DFT results

Calculations on UCuSn (P63mc) with r2SCAN yield an energy given off in reacting with ice of 3.41 eV per molecule.

With r2SCAN+rVV10, we obtain for CsKO (F-43m) a computed least direct gap of 2.69 eV.

Calculations on orthorhombic Ce3Co2Pd2P4 (Immm, orthorhombic) with r2SCAN yield a volume of 17.5 Å³ per atom.

Calculations on tetragonal BiCdO2Br (I4mm, tetragonal) with optB86b-vdW yield a volume of 19.1 Å³ per atom.

With r2SCAN, we obtain for AgRuF7 (C2) a volume of 17.1 Å³ per atom. Experimentally, AgRuF7 (P21/c) has a volume of 14.41 Å³/atom (diffraction).

Calculations on tetragonal cadmium indium selenide (CdIn2Se4) (I-42m, tetragonal) with an optimally tuned hybrid with spin-orbit coupling yield a computed band gap of 1.88 eV. Measurements on CdIn2Se4 (phase not stated) find a band gap of 1.55 eV (298 K).

With LDA, we obtain for cubic scandium fluoride (ScF3) (Pm-3m, cubic) (compare: structure) a volume in LDA of 15.68 Å³ per atom and a formation energy in LDA of -4.174 eV per atom. In the lab, it shows a volume of 16.15 Å³/atom (300 K, diffraction) and a formation enthalpy of -1629.2 kJ/mol, or -4.2214 eV/atom (298 K).

Calculations on tetragonal Rb2LiSn4 (P422, tetragonal) with PBE yield a density of 3.83 g/cm³, an energy above competing phases of 167 meV/atom, a cohesive energy of 2.40 eV/atom and a states at Fermi level of 0.40 per eV per atom.

Calculations on GaThTaO6 (Cm) with HSE06 yield a computed least direct gap of 5.58 eV.

With r2SCAN+rVV10, we obtain for OsSbP (P21/c) a magnetic moment of 0.00 μB per atom.

Calculations on SmMg3N3 (R3m) with r2SCAN yield a formation energy of -1.08 eV per atom.

Calculations on monoclinic KNaBe2F6 (P21, monoclinic) with r2SCAN yield a bulk modulus of 30 GPa.

Calculations on trigonal cesium hexabromoselenate (Cs2SeBr6) (P-3m1, trigonal) with r2SCAN+rVV10 yield a computed band gap of 2.05 eV.

Calculations on orthorhombic MnBe3 (Cmmm, orthorhombic) (non-spin-polarized) with PBE yield a formation energy of 0.07 eV per atom.

Calculations on monoclinic CuFeO(AsO4) (C2/c, monoclinic) with r2SCAN+rVV10 yield a largest atomic moment of 3.89 μB, a magnetisation of 0.00 T and a lead of parallel spins over the best other order of -76 meV per magnetic atom.

With r2SCAN, we obtain for orthorhombic TaNiBi (Pmma, orthorhombic) a volume of 21.0 Å³ per atom.

Calculations on hexagonal KLiPO3F (P63, hexagonal) with HSE06 yield a computed least direct gap of 6.82 eV and a density of 2.31 g/cm³.

With r2SCAN, we obtain for monoclinic Eu2Sc5O9 (C2/m, monoclinic) a magnetic moment of 0.00 μB per atom.

Calculations on ScSn2NbO6 (R3m) with HSE06 yield a computed least direct gap of 3.38 eV.

Calculations on tetragonal Y9Cu (P4/mmm, tetragonal) with r2SCAN yield a formation energy of 0.01 eV per atom.

Calculations on monoclinic PtRuTe4 (P2/m, monoclinic) with r2SCAN yield a density of 9.08 g/cm³, an energy above competing phases of 131 meV/atom, a cohesive energy of 3.79 eV/atom and a states at Fermi level of 0.64 per eV per atom.

Calculations on rhombohedral Na2Mn3Cl8 (R-3m, rhombohedral) with PBE yield a formation energy of -1.34 eV per atom.

Calculations on monoclinic Rb2NaAu3Bi2 (P2/m, monoclinic) with r2SCAN+rVV10 yield a density of 8.25 g/cm³ and a cohesive energy of 2.78 eV/atom.

Calculations on orthorhombic YbNiIn2 (Cmcm, orthorhombic) with r2SCAN yield a formation energy of -0.47 eV per atom.

With r2SCAN+U, we obtain for orthorhombic lutetium cobaltite (LuCoO3) (Cmcm, orthorhombic) a density of 9.60 g/cm³ and an energy above competing phases of 70 meV/atom.

Calculations on monoclinic Cs3FeO3 (P21/m, monoclinic) with r2SCAN+rVV10 yield a density of 4.65 g/cm³, an energy above competing phases of 56 meV/atom and a cohesive energy of 3.82 eV/atom.

With r2SCAN+U, we obtain for triclinic Li5Mn4O10 (P1, triclinic) a density of 4.11 g/cm³ and an energy above competing phases of 48 meV/atom.

With PBE, we obtain for HoOBr (P4/nmm) a density of 6.25 g/cm³ and an energy above competing phases of -66 meV/atom.

With r2SCAN, we obtain for orthorhombic Cr3ReB2 (Fdd2, orthorhombic) (non-spin-polarized) a bulk modulus of 337 GPa.

With DD-r2SCANH with spin-orbit coupling, we obtain for Li2YInO4 (I-4m2) a computed band gap of 5.30 eV.

Calculations on cubic IrSeI (F-43m, cubic) with HSE06 yield a computed least direct gap of 2.04 eV.

With r2SCAN, we obtain for orthorhombic La2AuTl (Amm2, orthorhombic) a magnetic moment of 0.00 μB per atom.